DFT results

Formula, Symmetry, Method, Volume [A^3/atom], measured
Nb₄W, "Fmmm, no. 69", DFT (r2SCAN), 17.5, -
Y₃Rh₂Ge₃, "Cmcm, no. 63", DFT-PBEsol, 19.5, -
CaAuAs, "P6̄2m, no. 189", DFT (r2SCAN), 21.1, -
CuAl₃As₂Se₂, "P4̄m2, no. 115", DFT (r2SCAN), 22.2, -
Hg₄NbCl₆, "P3̄1m, no. 162", r2SCAN+rVV10, 24.8, -
Li3Cd2InS4, P-3m1, hybrid DFT (HSE06), 21.1, -
LiSc2Os, Fm-3m, DFT (r2SCAN), 17.2, -
NaYTe2, R-3m, hybrid DFT (HSE06), 31.7, -
NbBe₂B₂, "I4/mmm, no. 139", DFT (r2SCAN), 8.7, -
CaPb2PdO6, Cmmm, DFT (r2SCAN), 13.9, -
MoB4, R-3m, DFT (r2SCAN), 8.2, -
In2Si2O7, C2/m, DFT (r2SCAN), 12.0, "volume 11.89 Å³/atom (300 K, diffraction)"
TiFeB, "P6̄2m, no. 189", DFT (r2SCAN), 10.1, -
TiTe₃, "P2₁/m, no. 11", r2SCAN+rVV10, 27.2, -
ThCoH₃, "Pm3̄m, no. 221", DFT (r2SCAN), 9.6, -
LiZnAs, "P6₃mc, no. 186", DFT (r2SCAN), 16.6, -